Measurements on ZrO2 (P42/nmc) find a = 5.11 Å (tetragonal, face-centred fluorite-type cell) and a density of 6.1 g/cm³ (tetragonal, high-temperature form). When t-zirconium oxide is calculated with DFT (PBEsol), the lattice constant a is 3.587 Å, the lattice constant c is 5.176 Å, the density is 6.145 g/cm³, the mean distance to the nearest neighbour is 2.077 Å, the shortest distance from O to its first shell of neighbours is 2.077 Å and the longest distance from O to its first shell of neighbours is 2.077 Å.
In the lab, PbSe (Fm-3m) shows a band gap of 0.27 eV (cubic, 300 K). We ran GW (G0W0@PBE) on clausthalite (lead monoselenide) and found that its computed band gap is 0.61 eV.
When fcc Ir (space group Fm-3m) (at 7.5 GPa) is calculated with optB88-vdW, the density of states within about 0.2 eV of the Fermi level is 0.925 states/eV per atom and the mean Fermi velocity is 7.865 10⁵ m/s.
Measurements on Nb (Im-3m) find a volume of 17.98 Å³/atom (diffraction). When columbium (Nb) is calculated with CHGNet 0.3.0 (machine-learned potential), the volume is 18.5 Å³/atom.